NiAs-type CrTe (P6_3/mmc, hexagonal) by r2SCAN meta-GGA → mean atomic volume 23.8 Å³/atom; vs experiment: volume 21.31 Å³/atom (diffraction)
VZrSr2O6 (P4/mmm, tetragonal) by DFT (PBEsol) → mean atomic volume 12.7 Å³/atom
ReAuO4 (I4_1/a, tetragonal) by DFT (PBE) → mean atomic volume 15.6 Å³/atom
Ba4BiSb (Cmcm) by MACE-MPA-0 (machine-learned potential) → mean atomic volume 44.6 Å³/atom
ZnK4CSe (R3m, rhombohedral), biaxial ε_∥ = -1%, (0001) plane by DFT-LDA → mean atomic volume 27.9 Å³/atom
W2SSe3 (P-3m1) by PBE+D3(BJ) → mean atomic volume 19.2 Å³/atom
NbTaO5 (Pmm2, orthorhombic) by DFT (PBE) → mean atomic volume 14.2 Å³/atom
ReMo3S8 (Imm2, orthorhombic), biaxial ε_∥ = +2%, (001) plane by DFT-LDA → mean atomic volume 17.3 Å³/atom
Cu3Ni (Cmmm, orthorhombic) by EAM (force field) → mean atomic volume 11.9 Å³/atom
In3GaS6 (R3) by PET-OMAD-S+D3(BJ) (machine-learned potential) → mean atomic volume 20.4 Å³/atom
ZrO2 (P3_121, trigonal) by DFT (PBE) → mean atomic volume 25.6 Å³/atom; vs experiment: ZrO2 (P21/c): volume 11.88 Å³/atom (diffraction)
CrNaOF3 (P2_1, monoclinic) by PBE+U → mean atomic volume 13.7 Å³/atom